Simulation summary

BiPO4 (space group I41/amd)
functional: r2SCAN
ρ_calc: 6.43 g cm⁻³
decomposition energy (negative if stable): 33 meV atom⁻¹
cohesive energy: 4.90 eV/atom
expt.: BiPO4 (P21/m): density = 6.323 g/cm³

Yb2AlTaO6 (space group Fm-3m)
functional: r2SCAN
total magnetic moment per atom: 0.00 μ_B/atom

chalcopyrite AlCuTe2
functional: HISS
computed E_g (HISS): 2.56 eV
computed HISS minimum direct gap minus fundamental gap: 0.01 eV
expt.: band gap = 2.06 eV (chalcopyrite, 300 K)

Cs2Se (space group Fm-3m)
functional: r2SCAN
average volume per atom: 50.2 Å^3/atom

orthorhombic PdNiRbF5 (space group Pmmm, No. 47)
functional: r²SCAN+U
total magnetic moment per atom: 0.00 μ_B/atom

LiAu2Cl3 (space group C2221)
functional: HSE06
formation energy: -0.82 eV/atom

trigonal Hf3CoSe8 (space group P-3m1, No. 164)
functional: the learned potential PET-OMATPES, at its own relaxed structure and not DFT's
MLFF-relaxed volume: 24.50 Å^3/atom
MLIP formation energy of the MLIP-relaxed structure: -1.163 eV/atom
energy above hull after MLIP-only relaxation: 93 meV atom⁻¹

tetragonal Fe2O5P (space group I41md, No. 109)
functional: r2SCAN
computed direct band gap: 0.51 eV

tetragonal Co4Mn4N (space group I4/mmm, No. 139)
functional: r2SCAN
G-modulus: 103 GPa
modulus of elasticity: 257 GPa

hexagonal In2Ba (space group P63/mmc, No. 194)
functional: r2SCAN
bulk elastic modulus: 34 GPa

hexagonal Ni3Rb2S4 (space group P63/mmc, No. 194)
functional: PBE
computed direct band gap: 0.89 eV

hexagonal Al3Ti5N (space group P63/mcm, No. 193)
functional: r2SCAN
ρ_calc: 4.12 g cm⁻³
decomposition energy (negative if stable): 100 meV atom⁻¹
cohesive energy: 5.03 eV/atom
DOS at the Fermi level: 0.65 per eV per atom

arsenopyrite-type RuSbTe (space group P21/c, No. 14)
functional: r2SCAN
ρ_calc: 8.64 g cm⁻³
decomposition energy (negative if stable): -37 meV atom⁻¹
cohesive energy: 4.08 eV/atom
expt.: density = 8.87 g/cm³ (arsenopyrite type, 298 K, X-ray density)

rhombohedral YbRbO2 (space group R-3m, No. 166)
functional: r2SCAN
maximum local moment m_max: 0.91 μ_B
net magnetization: 0.18 T
energy gain of the FM state over the most stable alternative spin configuration: 0.0 meV per magnetic atom

KAlGeO4 (space group P63)
functional: r2SCAN
total magnetic moment per atom: 0.00 μ_B/atom

Ni7V2O11 (space group P-1)
functional: r²SCAN+U
total magnetic moment per atom: 0.00 μ_B/atom

Li2FeCrS4 (space group P2/m)
functional: r2SCAN
average volume per atom: 16.0 Å^3/atom

orthorhombic Sn3RbAs3 (space group Cmc21, No. 36)
functional: r2SCAN
formation energy: -0.32 eV/atom

monoclinic YLiSiSe4 (space group P21, No. 4)
functional: r²SCAN+rVV10
average volume per atom: 24.5 Å^3/atom

monoclinic Rh2BaO4 (space group C2/m, No. 12), non-spin-polarized
functional: r2SCAN
formation energy: -1.55 eV/atom

triclinic ZnAgSi3As5 (space group P1, No. 1)
functional: HSE06
computed E_g: 1.40 eV

orthorhombic PbO (space group Pbcm, No. 57)
functional: PBE
computed direct band gap: 2.54 eV
expt.: PbO (P4/nmm): smallest direct gap = 2.84 eV (300 K, optical absorption)

OsSBr7 (space group P1), transition: Néel
functional: r²SCAN linear response, mean field
mean-field Néel temperature T_N from linear-response theory: 163 K

monoclinic ZnK2SiO4 (space group Pc, No. 7)
functional: HSE06
computed E_g: 5.39 eV

triclinic Sn2ZnBaSe6 (space group P1, No. 1)
functional: r²SCAN+rVV10
formation energy: -0.89 eV/atom

orthorhombic BeNaP (space group Pnma, No. 62)
functional: LAK
average volume per atom: 14.6 Å^3/atom

triclinic LiNa5Si2O7 (space group P-1, No. 2)
functional: r2SCAN
formation energy: -2.42 eV/atom

orthorhombic Mn2Sr2O5 (space group Pbam, No. 55)
functional: PBE
maximum local moment m_max: 2.90 μ_B
net magnetization: 0.00 T
energy gain of the FM state over the most stable alternative spin configuration: -124 meV per magnetic atom
expt.: ordered moment = 3.44 μB (for Mn, 20 K, neutron powder diffraction)

tetragonal CrSrO3 (space group P4/mmm, No. 123)
functional: r2SCAN
ρ_calc: 5.62 g cm⁻³
cohesive energy: 5.44 eV/atom
DOS at the Fermi level: 0.12 per eV per atom

orthorhombic OsVP (space group Pnma, No. 62)
functional: r2SCAN
ρ_calc: 11.16 g cm⁻³
decomposition energy (negative if stable): -9 meV atom⁻¹
cohesive energy: 6.02 eV/atom
DOS at the Fermi level: 0.18 per eV per atom

PH2I2 (space group C2)
functional: r²SCAN+D4
formation energy: -0.07 eV/atom

monoclinic MgCaLi2F6 (space group P21, No. 4)
functional: r2SCAN
total magnetic moment per atom: 0.00 μ_B/atom